DFT results

Formula; Space group; System; Functional; Theoretical band gap E_g [eV]; experiment
Pb₆C₅Ge; P31m, #157; -; PBE+D3(BJ); 0.0; -
WReSe₂Te₂; P6̄m2, #187; -; LAK; 0.0; -
GaAlO3; R3c; +2.4% biaxial strain in the (0001) plane; GW (G0W0@PBE); 5.5; GaAlO3 (alloy, R-3c): band gap = 6.45 eV (film, XPS energy-loss onset)
BaSrHfTiO₆; Pmmm, #47; -; r2SCAN; 2.8; -
Re₂SeS₃; -; 2D sheet; PBEsol; 0.0; -
wurtzite CuI; P63mc; +3% uniaxial strain along [0001]; PBEsol; 0.9; unstrained CuI (sphalerite, F-43m): band gap = 3.06 eV (298 K)
InGaAsSb; Pmm2, #25; uniaxially strained by +1.2% along [100]; LDA; 0.0; -
β-Mn₂V₂O₇; -; (100)-plane biaxial strain: +1%; B3LYP; 1.8; unstrained Mn2V2O7 (beta, monoclinic thortveitite-like, C2/m): band gap = 1.75 eV (powder, UV-vis diffuse reflectance)
β-NaS; P6₃/mmc, #194; (0001)-plane biaxial strain: +2%; GW (G0W0@PBEsol); 2.9; -
ScTaO₄; P4̄m2, #115; -; HSE06; 4.1; -
Sb2STe2; -; sheet, -1.2% biaxial strain in its plane; PBE; 0.8; -
Sc₂AlGa₃P₆; Cm, #8; at 1.5 GPa; HSE06; 0.0; -
HfSiO₄; P2, #3; -; mBJ; 6.9; HfSiO4 (amorphous): band gap = 6.0 eV
ZnPbAl; P4mm, #99; -; PBE; 0.0; -
2H-WSe₂; -; -; HSE06@PBE; 1.4; band gap = 1.2 eV (2H, bulk, indirect)
AlN; -; 2D sheet, uniaxially strained by -0.8% along a shortest lattice vector; PBE0@PBE; 4.8; -